Simulation summary

Within GLLB-SC, K2NiF4-type Ca2SiO4 (+3% biaxial strain in the (100) plane) is found to have a theoretical band gap of 7.96 eV.
Sc2SbBi (P63/mmc) (+1.5% biaxial strain in the (0001) plane, other dimensions held) was studied in HSE06, where its theoretical band gap equals 0.00 eV.
RuAl2 (Fddd) was studied in WC (remark: doubtful: the gap is so narrow that the bands may be crossed or inverted), where its theoretical band gap equals 0.08 eV. In the lab, it shows a band gap of 0.3 eV (polycrystal, 95% dense, Arrhenius fit of resistivity above 500 K).
Within HSE06, ordered CdS0.2Se0.8 (R3m) is found to have a theoretical band gap of 1.51 eV.
Within HSE06, MgTiAuZn (F-43m) is found to have a theoretical band gap of 0.00 eV.
Within DD-r2SCANH, YAuS2 (R-3m) is found to have a theoretical band gap of 3.17 eV.
Within GW (G0W0@HSE06), PbCl4 (C2/c) (at 4.5 GPa) is found to have a theoretical band gap of 3.45 eV.
Within HSE06, MoCuAl4 (I4/mmm) is found to have a theoretical band gap of 0.00 eV.